- ZnZr4N3 in P6_3/mmc: r2SCAN meta-GGA magnetic moment 0.0 μ_B/atom
- chalcopyrite AgGaSe2 in I-42d, gap: HSE06, wavelength: 589, thickness: 500: r2SCAN with independent particles and HSE06's gap difference in optical absorption threshold between polarizations 0.26 eV, α at λ = 589 nm 5.20 per μm, maximum theoretical power conversion efficiency (PCE) of a solar absorber layer 500 nm thick 28.6 %, independent-particle electronic dielectric constant 7.18; vs expt.: electronic permittivity = 6.8 (298 K)
- SrCu3Si2 in P6/mmm: r2SCAN meta-GGA mean atomic volume 16 A^3/atom
- Ag2CuAsTe4 in I-4: HSE06 hybrid DFT theoretical bandgap energy 0.0 eV
- W18Se35S in P3m1: HSE06 hybrid DFT theoretical bandgap energy 1.5 eV
- NaSrHfNbO6 in F-43m: an optimally tuned hybrid (PBE-based, with a spin-orbit correction) theoretical smallest vertical gap minus fundamental gap at the optimally tuned hybrid level 0.00 eV
- Ba3Pb2(BO3)3Br in C2221: r2SCAN meta-GGA ΔE_f -2.6 eV per atom
- CaCd2P2 in P-3m1: r2SCAN meta-GGA r2SCAN-calculated ε_inf 9.89
- Hf9Mo4Ge in P63/mmc: r2SCAN meta-GGA ΔE_f -0.2 eV per atom
- InSe3 in P1: HSE06 hybrid DFT theoretical lowest direct bandgap 1.60 eV, theoretical E_g^SOC 1.48 eV
- VNi7Si16 in Fm-3m: r2SCAN meta-GGA theoretical density 4.76 g/cm^3, ΔE vs. competing phases 78 meV per atom, atomisation energy per atom 4.95 eV per atom, electronic density of states at the Fermi level N(E_F) 0.21 per eV per atom
- Ca12Fe8Zr7SnSi4O48 in P-1: r2SCAN+U shear elastic modulus 65 GPa, Young's modulus 166 GPa
- Co9Si4B2 in I-42m, F in an interstitial position (F_{i}): r2SCAN meta-GGA (remark: with the framework broken) single-atom fluorine binding energy in the host 0.69 eV
- Ni3RhGe2 in Pmc2_1: r2SCAN meta-GGA theoretical density 9.51 g/cm^3, ΔE vs. competing phases 4 meV per atom, atomisation energy per atom 4.87 eV per atom, electronic density of states at the Fermi level N(E_F) 0.31 per eV per atom
- PdPt15Se16 in Fmmm: r2SCAN meta-GGA theoretical bandgap energy 0.1 eV
- In4GeS4 in Pa-3, Zn on In's site: the study of a defect (r2SCAN, along one configuration coordinate) full width at half maximum of the defect emission at room temperature 0.45 eV, defect Huang-Rhys factor S 34.5
- chalcopyrite AISe in I-42d: HSE06+D3 theoretical bandgap energy 1.0 eV; vs expt.: band gap = 1.22 eV (chalcopyrite, 13 K, optical absorption)
- neodymium iridate pyrochlore: r2SCAN meta-GGA mean atomic volume 13 A^3/atom
- InGaSnO5 in Pnma: HSE06 hybrid DFT magnetic moment 0.0 μ_B/atom
- La2Cu2O5 in Pbam: r2SCAN meta-GGA maximum local magnetic moment 0.51 μB, μ_0M 0.00 T, E(lowest non-FM order) − E(FM) -92 meV per magnetic atom
- V2C (vanadium hemicarbide) in P-3m1: RPA on RPBE's orbitals, for r2SCAN's lowest face surface energy in the random phase approximation 2.75 J m⁻²
- Zr3GeN2 in P63/mmc, (10-10) surface: r2SCAN meta-GGA surface formation energy 1.6 J m⁻²
- BiMg2O4 in C2/m: HSE06 hybrid DFT theoretical bandgap energy 0.5 eV
- Cu2HfSn in Fm-3m, (110) surface: r2SCAN meta-GGA surface formation energy 0.9 J m⁻²
- Nb6AlSb in Pm-3: r2SCAN meta-GGA (remark: the magnetic order is undecided) magnetic moment 0.2 μ_B/atom
- YBiV2O8 in I-4m2: HSE06 hybrid DFT mean atomic volume 14 A^3/atom
- Zr2InN in P6_3/mmc, neutral In vacancy defect (VIn): r2SCAN meta-GGA vacancy-induced change in total magnetic moment 1.35 μB
- NaSc(SO4)2 in C2/m: r2SCAN+rVV10 ΔE_f -2.2 eV per atom
- Ba3Ta2O8 in R-3m: r2SCAN meta-GGA theoretical density 6.59 g/cm^3, ΔE vs. competing phases 51 meV per atom, atomisation energy per atom 6.68 eV per atom
- K6CdTe4 in P6_3mc: a fit to the RPA's screening (on r2SCAN's bands) inverse range of the dielectric screening 1.09 Å⁻¹
- CrSb2S4Br in C2/m: r2SCAN meta-GGA ΔE_f -0.6 eV per atom
- Nd3BiO6 in R-3: r2SCAN meta-GGA mean atomic volume 17 A^3/atom